formula, symmetry, case, theory, remark, result, observed
NbTi3O8, P2/m, -, DFT (PBEsol), doubtful, density of states within about 0.4 eV of the Fermi level 0.314 states/eV per atom, -
orthorhombic Al₄AuCu, "Cccm, orthorhombic", "+2.4% strain along [100], no Poisson relaxation", DFT (PBEsol), -, "density of states within about 0.4 eV of the Fermi level 0.360 states/eV per atom; energy relative to the unstrained cell 4.374 meV/atom; uniaxial stress, positive in tension 3.404 GPa", -
hexagonal Fe₆Ge₆Zr, "P6/mmm, hexagonal", -, DFT (PBEsol), -, density of states within about 0.4 eV of the Fermi level 0.895 states/eV per atom; spin polarisation near the Fermi level -22.28 %; largest spin moment on one atom 1.883 μB, "ordered moment 1.96 μB (for Fe, 2 K, powder neutron diffraction)"
hexagonal CTa, "P6₃mc, hexagonal", -, WC, -, density of states within about 0.4 eV of the Fermi level 0.424 states/eV per atom, -
monoclinic MoS₈SnTi₂, "C2/m, monoclinic", -, DFT (PBE), -, density of states within about 0.4 eV of the Fermi level 0.408 states/eV per atom, -
monoclinic Pt₂SSe₃, "Pm, monoclinic", -, DFT (PBE), doubtful, density of states within about 0.4 eV of the Fermi level 0.225 states/eV per atom, -
monoclinic GeHfSi₇Ti₇, "Pm, monoclinic", "biaxially strained by +4.5% in the (001) plane, cell otherwise fixed", AM05, -, density of states within about 0.4 eV of the Fermi level 0.490 states/eV per atom, -
orthorhombic CrO₄Sr₂, "Fmmm, orthorhombic", -, DFT (PBEsol), not the ground state; doubtful: it relaxed to a cell whose proportions differ from the given one's by over 8%, density of states within about 0.4 eV of the Fermi level 0.524 states/eV per atom; largest spin moment on one atom 1.652 μB, -
hexagonal O₉TlW₃, "P6mm, hexagonal", -, DFT (PBE), -, density of states within about 0.4 eV of the Fermi level 0.144 states/eV per atom, -
hexagonal CaMg₁₄Nb, "P6̄m2, hexagonal", (0001) plane strained biaxially by -1.6%, DFT (PBE), -, density of states within about 0.4 eV of the Fermi level 0.615 states/eV per atom, -
monoclinic Mo₂Te₈TiW, "Cm, monoclinic", (100) plane strained biaxially by +1.5%, DFT-LDA, -, density of states within about 0.4 eV of the Fermi level 0.417 states/eV per atom, -
orthorhombic Hg₃NaO₂, "Pmma, orthorhombic", lattice parameters set to InHg₃O₂ values, DFT (PBE), doubtful, density of states within about 0.4 eV of the Fermi level 0.612 states/eV per atom, -
orthorhombic Mo₃S₈Ta, "Imm2, orthorhombic", (010) plane strained biaxially by -2.25%, DFT-LDA, -, density of states within about 0.4 eV of the Fermi level 0.284 states/eV per atom, -
cubic AlS₄Ti₂, "Fd3̄m, cubic", pressurized to 9 GPa, DFT (PBEsol), -, density of states within about 0.4 eV of the Fermi level 0.627 states/eV per atom, -
trigonal Ge₁₃Pb₃, "P3m1, trigonal", pressurized to 2 GPa, DFT (PBE), -, density of states within about 0.4 eV of the Fermi level 0.172 states/eV per atom, -
monoclinic Pt₂SnTaTe₈, "P2/m, monoclinic", "biaxially strained by +1.5% in the (001) plane, cell otherwise fixed", rev-vdW-DF2, -, "density of states within about 0.4 eV of the Fermi level 0.580 states/eV per atom; energy relative to the unstrained cell 3.651 meV/atom; mean in-plane stress, positive in tension 1.385 GPa", -
tetragonal Co₂PtRuSi₈, "P4/mmm, tetragonal", -, revPBE, -, density of states within about 0.4 eV of the Fermi level 0.305 states/eV per atom, -
trigonal AuCuSn₂, "P3̄m1, trigonal", -, DFT (PBE), -, density of states within about 0.4 eV of the Fermi level 0.327 states/eV per atom, -
tetragonal Cu₉NiPt₂, "P4/mmm, tetragonal", "biaxially strained by -3% in the (110) plane, cell otherwise fixed", DFT-LDA, doubtful, density of states within about 0.4 eV of the Fermi level 0.427 states/eV per atom, -
monoclinic C₅Hf₂Mo₂Nb₂, "Cm, monoclinic", -, rSCAN, -, density of states within about 0.4 eV of the Fermi level 0.337 states/eV per atom, -
monoclinic Ge₂Si₆VW₃, "Cm, monoclinic", (100) plane strained biaxially by -1%, DFT (PBE), -, density of states within about 0.4 eV of the Fermi level 0.258 states/eV per atom, -
orthorhombic NbS₈Ti₂V, "Pmmm, orthorhombic", -, DFT (PBE), -, density of states within about 0.4 eV of the Fermi level 0.474 states/eV per atom; spin polarisation near the Fermi level 31.29 %; largest spin moment on one atom 0.852 μB, -
TiV2NbO8, Cmmm, -, DFT (PBEsol), -, density of states within about 0.4 eV of the Fermi level 0.449 states/eV per atom; spin polarisation near the Fermi level 85.00 %; largest spin moment on one atom 1.294 μB, -
trigonal Fe₂MnNi₉, "P3̄m1, trigonal", (0001) plane strained biaxially by -0.75%, r2SCAN meta-GGA, -, density of states within about 0.4 eV of the Fermi level 0.540 states/eV per atom; spin polarisation near the Fermi level -45.72 %; largest spin moment on one atom 3.574 μB, -
hexagonal Ge₃Ni₈Si, "P6̄m2, hexagonal", -, DFT (PBEsol), -, density of states within about 0.4 eV of the Fermi level 0.566 states/eV per atom, -
trigonal C₅GeSi₆, "P3m1, trigonal", pressurized to 3 GPa, DFT-LDA, -, density of states within about 0.4 eV of the Fermi level 0.141 states/eV per atom, -
Ni4GeSi3, P21/m, -, DFT (PBE), -, density of states within about 0.4 eV of the Fermi level 0.304 states/eV per atom, -
trigonal CoCu₅Sn₆, "P3̄m1, trigonal", +2% axial strain in the [11̄00] direction, DFT (PBE), -, "density of states within about 0.4 eV of the Fermi level 0.466 states/eV per atom; energy relative to the unstrained cell 1.654 meV/atom; uniaxial stress, positive in tension 1.412 GPa", -
orthorhombic Hf₂N₃Nb, "Cmmm, orthorhombic", -, DFT (PBEsol), doubtful, density of states within about 0.4 eV of the Fermi level 0.378 states/eV per atom, -
monoclinic CoHf₆Ni₃Si₆, "Cm, monoclinic", (001) plane strained biaxially by -0.75%, DFT (PBEsol), -, "density of states within about 0.4 eV of the Fermi level 0.536 states/eV per atom; energy relative to the unstrained cell 1.930 meV/atom; mean in-plane stress, positive in tension -2.692 GPa", -
orthorhombic HfO₈TaTi₂, "Pmmm, orthorhombic", -, r2SCAN meta-GGA, -, density of states within about 0.4 eV of the Fermi level 0.352 states/eV per atom; spin polarisation near the Fermi level 54.06 %; largest spin moment on one atom 0.481 μB, -
monoclinic GeHf₈Si₇, "C2/m, monoclinic", -, DFT (PBE), -, density of states within about 0.4 eV of the Fermi level 0.450 states/eV per atom, -